DFT results

formula; space group; case; theory; remark; result; lab value
pyrochlore Sc2Si2O7; Fd-3m; -3% biaxial strain in the (111) plane, other dimensions held; r2SCAN+D3(BJ)-ATM; -; "energy relative to the unstrained structure 35.57 meV per atom; mean in-plane stress (negative in compression) -22.59 GPa"; -
NaLaVO4; P4/nmm; under uniaxial strain of -2.25% in the [001] direction, other dimensions fixed; r²SCAN; not the ground state; lowest zone-center optical phonon frequency (negative if imaginary) 69.13 cm^-1; -
Ba2AlNbO6; Fm-3m; at 6 GPa; HSE06; -; calculated minimum direct band gap 4.529 eV; -
InPd; P63/mmc; -; optB88-vdW; -; formation energy per atom -0.43 eV/atom; InPd (Pm-3m): formation enthalpy -122.8 kJ/mol (powder, 320 K, liquid-tin solution calorimetry)